MS2 predicts that a 2D slab of 1T-tin diselenide (4 layers) has an ionization energy of 6.06 eV.
PBE predicts that a cuprite copper(I) oxide(111) slab (9.8 Å film) has an ionization energy of 4.81 eV. When it is measured, the ionisation energy is 5.78 eV ((111) face, 90 K, 6 eV laser photoemission).
PBE gives the (100) surface of CdHgS2 [Pca21] (3.6 Å film) an ionization energy of 5.55 eV.
revTPSS gives a wurtzite aluminum phosphide(10-10) slab (10.0 Å film) an ionization energy of 5.71 eV.